First-principles data

Compound  Space group  Case  Theory  Remark  Highest-frequency Γ mode without LO–TO splitting [cm^-1]  measured
silver bifluoride  R-3m  -  PBE  without LO-TO splitting  1566  -
β-Sn  I41/amd  -  SevenNet-0 (machine-learned potential)  without LO-TO splitting  87  highest zone-centre phonon 132.5 cm⁻¹ (β-Sn, Γ5 mode, neutron scattering)
TaWAl4  P4/mmm  -  PET-MAD-S 1.6 (machine-learned potential)  without LO-TO splitting  372  -
HfZrTi2N4  I-4m2  -  r2SCAN  without LO-TO splitting  568  -
ZrCd2Al  Fm-3m  -  SevenNet-l3i5 (machine-learned potential)  without LO-TO splitting  168  -
rock-salt tantalum carbide  -  +1.6% biaxial strain in the (001) plane  PBEsol  without LO-TO splitting  583  -
copper(I) bromide  P6_3mc  -  PET-OMAD-S (machine-learned potential)  without LO-TO splitting  181  CuBr (F-43m): highest zone-centre phonon 138 cm⁻¹ (single crystal, 80 K, Raman)
KLaO2  R-3m  -  PBEsol  without LO-TO splitting  413  -
Ta2Mo3  R-3m  -  PET-OMat-S (machine-learned potential)  without LO-TO splitting  237  -
LaPb3  Pm-3m  -  PET-OMAD-S (machine-learned potential)  without LO-TO splitting  103  -
WTa2Pt  P4/mmm  -  EAM (force field)  doubtful: it relaxed to a cell whose proportions differ from the given one's by over 8%; without LO-TO splitting  172  -
CaCd2P2  P-3m1  -  PBEsol  without LO-TO splitting  254  -
CoAl3  P4/mmm  -  EAM (force field)  without LO-TO splitting  301  -
α-MoB2  P6/mmm  at 16 GPa  PBEsol  without LO-TO splitting  916  -
RhRu3  P-6m2  -  MACE-MPA-0 (machine-learned potential)  without LO-TO splitting  228  -
WSiAs  P4/nmm  -  PBEsol  without LO-TO splitting  454  -